Relaxed structures from a DFT study of 2H-MoS2 (P63/mmc) with C on 2.08% of the S sites (7.7×10²⁰ cm⁻³); bulk layered crystal, periodic array of neutral dopants, at the undoped r2SCAN+rVV10 lattice

They can include metastable forms, forms that only their symmetry keeps from distorting, and reference structures, such as a clean host or a free molecule. Many lattices were held, and may come from another functional.

A doped cell (1 C, 24 Mo and 47 S atoms), relaxed in r2SCAN+rVV10 on the undoped crystal's lattice:
72
Lattice="0 10.9923 0 -9.5196 5.4962 0 0 0 12.4361" pbc="T T T"
S -3.174 3.661 1.563
S 0 3.664 1.562
S -7.93 6.406 1.561
S -4.76 6.408 1.562
S -1.587 6.408 1.563
S -6.345 9.157 1.563
S -3.173 9.156 1.562
S 0 9.155 1.563
S -7.933 11.904 1.563
S -4.76 11.904 1.562
S -1.59 11.902 1.561
S -6.346 14.652 1.562
Mo 0 1.828 3.114
Mo -4.76 4.576 3.122
Mo -1.586 4.575 3.122
Mo -6.347 7.324 3.122
Mo -3.173 7.324 3.121
Mo 0 7.324 3.122
Mo -7.933 10.072 3.122
Mo -4.759 10.072 3.122
Mo -1.586 10.072 3.122
Mo -6.346 12.82 3.121
Mo -3.172 12.82 3.122
Mo -7.933 15.569 3.122
S -1.581 0.915 4.678
S -3.173 3.66 4.679
S 0 3.654 4.679
S -7.938 6.411 4.678
S -4.76 6.409 4.678
S -1.587 6.407 4.678
S -6.347 9.156 4.679
S -3.172 9.156 4.678
S 0 9.157 4.679
S -7.932 11.903 4.678
S -4.759 11.905 4.678
S -6.347 14.652 4.678
S -3.169 7.33 7.75
S -6.343 12.826 7.75
S -3.133 1.841 7.767
S -1.572 4.546 7.767
S -7.954 4.609 7.767
S -4.77 4.589 7.753
S -6.379 7.337 7.767
S -7.94 10.043 7.767
S -4.742 10.086 7.753
S -1.558 10.105 7.767
S -9.516 12.81 7.753
C -9.515 7.329 8.453
Mo -3.182 3.673 9.313
Mo -4.764 6.425 9.309
Mo -1.589 6.401 9.309
Mo -6.33 9.169 9.313
Mo -3.156 9.163 9.309
Mo -7.923 11.897 9.309
Mo -4.748 11.921 9.309
Mo -9.516 14.643 9.313
Mo -6.357 14.659 9.309
Mo -1.558 0.931 9.356
Mo -7.954 6.427 9.357
Mo -9.516 9.133 9.356
S -3.187 1.849 10.88
S -4.774 4.592 10.865
S -1.605 4.589 10.88
S -6.324 7.345 10.88
S -3.17 7.33 10.86
S -7.907 10.085 10.88
S -4.739 10.088 10.865
S -1.579 10.055 10.88
S -9.516 12.805 10.865
S -6.342 12.826 10.86
S -7.934 15.55 10.881
S -9.516 7.329 10.999
